Simulation summary

monoclinic CuNbO3 in C2/m
functional: r2SCAN+U
volume: 13.8 Å³ per atom
experiment: volume = 13.54 Å³/atom (diffraction)

monoclinic Tl2CuNbS4 in C2/c
functional: r²SCAN
volume: 26.3 Å³ per atom

monoclinic Ta11RuSi24 in C2
functional: PBEsol
volume: 14.2 Å³ per atom

monoclinic WAg8Ge7Si8P24 in Cm
functional: r²SCAN
volume: 20.1 Å³ per atom

orthorhombic Y2CoIn6 in Cmmm
functional: r²SCAN
volume: 24.5 Å³ per atom

orthorhombic Dy2Ir2Zn in Immm
functional: r²SCAN
volume: 19.7 Å³ per atom

SrV2O5 in Pmmn
functional: HSE06
volume: 13.5 Å³ per atom

Fe5GaAl2 in I4/mmm
functional: r²SCAN
volume: 12.5 Å³ per atom

kesterite copper cadmium tin selenide in I-4
functional: r2SCAN+rVV10
volume: 24.2 Å³ per atom
experiment: Cu2CdSnSe4 (I-42m): volume = 24.26 Å³/atom (diffraction)

tetragonal MgGeSb2 in I-42d
functional: r2SCAN+rVV10
volume: 31.0 Å³ per atom

hexagonal CaMoN2 in P6_3/mmc
functional: r²SCAN
volume: 11.2 Å³ per atom

tetragonal Ti3TcZn2 in P4/mmm
functional: r²SCAN
volume: 15.2 Å³ per atom

CdIn4Sb4Se in R3m
functional: HSE06
volume: 34.0 Å³ per atom

monoclinic KCu3S2 in C2/m
functional: r²SCAN
volume: 17.8 Å³ per atom
experiment: volume = 18.23 Å³/atom (diffraction)

tetragonal BaCu2V2O8 in I-42d
functional: r2SCAN+U
volume: 12.8 Å³ per atom
experiment: volume = 12.72 Å³/atom (diffraction)

Mg2Ru3O8 in C2/m
functional: r2SCAN+U
volume: 11.5 Å³ per atom

chalcopyrite cadmium tin arsenide in I-42d
functional: r2SCAN+rVV10
volume: 28.0 Å³ per atom

orthorhombic Cr7C3 (heptachromium tricarbide) in Pnma
functional: PBEsol
volume: 9.1 Å³ per atom
experiment: volume = 9.63 Å³/atom (diffraction)

orthorhombic Sc2CuGa3 in Pmm2
functional: r2SCAN+rVV10
volume: 16.8 Å³ per atom

tetragonal Ag8InAl7Te16 in I-4
functional: HSEsol
volume: 30.1 Å³ per atom

monoclinic Sc4V23FeGe24 in C2
functional: PBEsol
volume: 14.6 Å³ per atom

triclinic CaSnGeO5 in P-1
functional: HSE06
volume: 12.9 Å³ per atom

triclinic Sr8Ta15PO48 in P1
functional: r2SCANh
volume: 12.9 Å³ per atom

LiSc2Au3 in P4/mmm
functional: r²SCAN
volume: 17.9 Å³ per atom

CrVO4-type thallium(III) phosphate
functional: r2SCAN+rVV10
volume: 12.9 Å³ per atom
experiment: volume = 12.73 Å³/atom (diffraction)

HfZr2Ni4Sb4 in I-42m
functional: r²SCAN
volume: 20.0 Å³ per atom

orthorhombic Mg32WPt16Sn15 in Fmm2
functional: r²SCAN
volume: 19.4 Å³ per atom

monoclinic NaHgGe in P2_1/c
functional: LDA
volume: 21.9 Å³ per atom

Pd4AlSi in Pnma
functional: r²SCAN
volume: 14.6 Å³ per atom

Hf4Mn2In5 in P2/m
functional: r²SCAN
volume: 20.6 Å³ per atom

C-type lutetium pyrosilicate
functional: r²SCAN
volume: 12.6 Å³ per atom
experiment: volume = 12.51 Å³/atom (293 K, diffraction)

tetragonal SrRhBi2 in P4/nmm
functional: r2SCAN+rVV10
volume: 27.6 Å³ per atom